First-principles data

DFT (PBEsol) predicts that ordered Cd$_{0.4}$Zn$_{0.6}$Se (R3m, no. 160) (on the lattice of Cd2Zn3S5) has a mean distance to the nearest neighbour of 2.369 Å and a mean distance from the Se site to its 4 nearest neighbours of 2.408 Å. DFT (PBE) predicts that VZr$_{11}$O$_{24}$ (Pmm2, no. 25) (+2% biaxial strain in the (001) plane) has a longest distance from O to its first shell of neighbours of 2.703 Å and a strain normal to the (001) plane of -1.179 %. GFN1-xTB (tight binding) gives a two-dimensional crystal of WS$_{2}$ (+2% biaxial strain in its plane) a lowest optical phonon at the zone centre (negative if imaginary) of 300.4 cm⁻¹. DFT-LDA predicts that Mg2TiSiO6 (R3) has a hole mass (harmonic mean over directions) of 1.623 m_e. PET-MAD-S 1.6 (machine-learned potential) gives MgSnSeTe (P3m1, no. 156) a bulk modulus of 30 GPa. SevenNet-l3i5 (machine-learned potential) gives Sn$_{2}$Pt (P31m, no. 157) an energy of formation of -0.36 eV/atom. vdW-DF-cx predicts that ZnGeO2 (Cmc21) (on the lattice of SnGeO2) has a hole mass (harmonic mean over directions) of 1.888 m_e. revPBE predicts that Ni$_{2}$CoFe (Pmmm, no. 47) (-2% biaxial strain in the (001) plane) has a density of states within about 0.2 eV of the Fermi level of 0.804 states/eV per atom, a mean Fermi velocity of 2.935 10⁵ m/s, a spin polarisation near the Fermi level of -63.62 % and a largest spin moment on one atom of 2.635 μB. DFT (PBEsol) gives Cs$_{3}$BrI$_{2}$ (C2/m, no. 12) (remark: without LO-TO splitting) a top optical phonon of 74 cm-1. DFT (PBE) predicts that Mg$_{2}$CaAs$_{2}$ (P$\bar{3}$m1, no. 164) (+0.8% biaxial strain in the (0001) plane) has an energy relative to the unstrained cell of 1.091 meV/atom and a mean in-plane stress, positive in tension of 0.929 GPa. revPBE+D3(BJ) predicts that HgPbTe$_{2}$ (R3m, no. 160) (remark: doubtful: it includes the strain energy of another functional's geometry) has an energy of formation of 0.00 eV/atom. PET-OMat-S (machine-learned potential) predicts that MgKSb (P6$_{3}$mc, no. 186) has a volume of 40.3 Å³/atom. When MgKSb (P4/nmm) is measured, the volume is 31.65 Å³/atom (diffraction).